First-principles data

Al₃Ni₅Zn₂ (P4/mmm), -1% biaxial strain in the (100) plane / DFT-PBE / lattice constant c: 14.62 Å / density: 6.951 g/cm³ / mean distance to the nearest neighbour: 2.491 Å / shortest distance from Zn to its first shell of neighbours: 2.506 Å / longest distance from Zn to its first shell of neighbours: 2.936 Å / strain normal to the (100) plane: 1.653 %
AlGaIn₂P₄ (I4̄), -2% biaxial strain in the (100) plane / DFT-PBEsol / lattice constant c: 11.05 Å / density: 4.212 g/cm³ / mean distance to the nearest neighbour: 2.392 Å / shortest distance from Ga to its first shell of neighbours: 2.346 Å / longest distance from Ga to its first shell of neighbours: 2.348 Å / strain normal to the (100) plane: 2.037 %
BNi₂ (I4/mcm), +2% biaxial strain in the (100) plane / DFT-PBE / lattice constant c: 4.351 Å / density: 7.887 g/cm³ / mean distance to the nearest neighbour: 2.130 Å / shortest distance from Ni to its first shell of neighbours: 2.130 Å / longest distance from Ni to its first shell of neighbours: 2.788 Å [lab value: unstrained BNi2 (CuAl2 type (C16), I4/mcm): a = 4.99, c = 4.245 Å (X-ray diffraction); unstrained BNi2 (tetragonal, I4/mcm): density 8.05 g/cm³ (theoretical density)]
δ-CuTi, +3.6% uniaxial strain along [100] / DFT-PBEsol / lattice constant c: 3.794 Å / density: 6.748 g/cm³ / mean distance to the nearest neighbour: 2.595 Å / shortest distance from Ti to its first shell of neighbours: 2.595 Å / longest distance from Ti to its first shell of neighbours: 2.785 Å / mean transverse strain: -1.632 % [lab value: unstrained CuTi (amorphous): density 6.25 g/cm³; unstrained CuTi (δ, L1_0, P4/mmm): a = 3.14, c = 2.856 Å]
F₂I₂LiY (R3m) / PBE+D3(BJ) (remark: doubtful) / lattice constant c: 30.69 Å
ScInAl2O6 (R3), -2% biaxial strain in the (10-10) plane / DFT-PBEsol / lattice constant c: 12.99 Å / density: 5.282 g/cm³ / mean distance to the nearest neighbour: 1.907 Å / shortest distance from O to its first shell of neighbours: 1.852 Å / longest distance from O to its first shell of neighbours: 2.318 Å / strain normal to the (10-10) plane: 1.489 %
O₆Sr₂TiV (P4/mmm), -0.8% biaxial strain in the (100) plane / DFT-PBE / lattice constant c: 3.867 Å / density: 5.210 g/cm³ / mean distance to the nearest neighbour: 2.094 Å / shortest distance from Sr to its first shell of neighbours: 2.743 Å / longest distance from Sr to its first shell of neighbours: 2.779 Å / strain normal to the (100) plane: 0.504 %
Te₅Tl₂ (I4/m), +0.8% biaxial strain in the (110) plane / DFT-PBEsol / lattice constant c: 7.442 Å / density: 7.352 g/cm³ / mean distance to the nearest neighbour: 2.913 Å / shortest distance from Tl to its first shell of neighbours: 2.897 Å / longest distance from Tl to its first shell of neighbours: 2.899 Å / strain normal to the (110) plane: -0.334 %
NbW₇ (P4̄m2), +0.8% uniaxial strain along [100] / DFT-PBEsol / lattice constant c: 5.029 Å / density: 17.69 g/cm³ / mean distance to the nearest neighbour: 2.597 Å / shortest distance from W to its first shell of neighbours: 2.514 Å / longest distance from W to its first shell of neighbours: 3.116 Å / mean transverse strain: -0.165 %
Hf5Ge3 (P63/mcm), -1% biaxial strain in the (10-10) plane / DFT-r2SCAN / lattice constant c: 5.467 Å / density: 12.39 g/cm³ / mean distance to the nearest neighbour: 2.712 Å / shortest distance from Hf to its first shell of neighbours: 2.697 Å / longest distance from Hf to its first shell of neighbours: 3.510 Å / strain normal to the (10-10) plane: 0.645 % [lab value: unstrained Hf5Ge3 (P63/mcm): a = 7.938, c = 5.549 Å]
SiO2 (P6222), +1% uniaxial strain along [11-20] / DFT-PBE / lattice constant c: 5.559 Å / density: 2.363 g/cm³ / mean distance to the nearest neighbour: 1.624 Å / shortest distance from Si to its first shell of neighbours: 1.623 Å / longest distance from Si to its first shell of neighbours: 1.626 Å / mean transverse strain: -0.327 % [lab value: unstrained SiO2 (β-quartz, P6222): a = 5.02, c = 5.48 Å, density 2533 kg/m³ (high-temperature phase)]
rutile (O₂Ti), +1.5% biaxial strain in the (100) plane / DFT-PBE / lattice constant c: 3.008 Å / density: 4.103 g/cm³ / mean distance to the nearest neighbour: 1.972 Å / shortest distance from O to its first shell of neighbours: 1.972 Å / longest distance from O to its first shell of neighbours: 2.005 Å / strain normal to the (100) plane: -1.814 % [lab value: unstrained O2Ti (rutile, P42/mnm): c = 2.96 Å, density 4.3 g/cm³ (specific gravity)]
paratellurite (O₂Te), +1.5% biaxial strain in the (100) plane / DFT-PBEsol / lattice constant c: 7.559 Å / density: 6.043 g/cm³ / mean distance to the nearest neighbour: 1.915 Å / shortest distance from O to its first shell of neighbours: 1.915 Å / longest distance from O to its first shell of neighbours: 2.131 Å / strain normal to the (100) plane: -1.633 % [lab value: unstrained O2Te (P41212): density 5.89 g/cm³ (288 to 298 K); unstrained O2Te (paratellurite, tetragonal, P41212): a = 4.81, c = 7.613 Å]
GaInN₄Y₂ (P4̄2m), +1.5% biaxial strain in the (100) plane / DFT-PBE / lattice constant c: 5.036 Å / density: 5.369 g/cm³ / mean distance to the nearest neighbour: 2.118 Å / shortest distance from Y to its first shell of neighbours: 2.251 Å / longest distance from Y to its first shell of neighbours: 2.252 Å / strain normal to the (100) plane: -2.177 %
HfO₆PbSrTi (I4̄), +1% biaxial strain in the (100) plane / DFT-PBEsol / lattice constant c: 8.143 Å / density: 7.961 g/cm³ / mean distance to the nearest neighbour: 2.097 Å / shortest distance from O to its first shell of neighbours: 1.952 Å / longest distance from O to its first shell of neighbours: 2.116 Å / strain normal to the (100) plane: -0.838 %
O₉TlW₃ (P6mm), -2.4% biaxial strain in the (10-10) plane / DFT-PBE / lattice constant c: 3.754 Å / density: 8.341 g/cm³ / mean distance to the nearest neighbour: 1.992 Å / shortest distance from Tl to its first shell of neighbours: 3.104 Å / longest distance from Tl to its first shell of neighbours: 3.142 Å / strain normal to the (10-10) plane: 0.895 %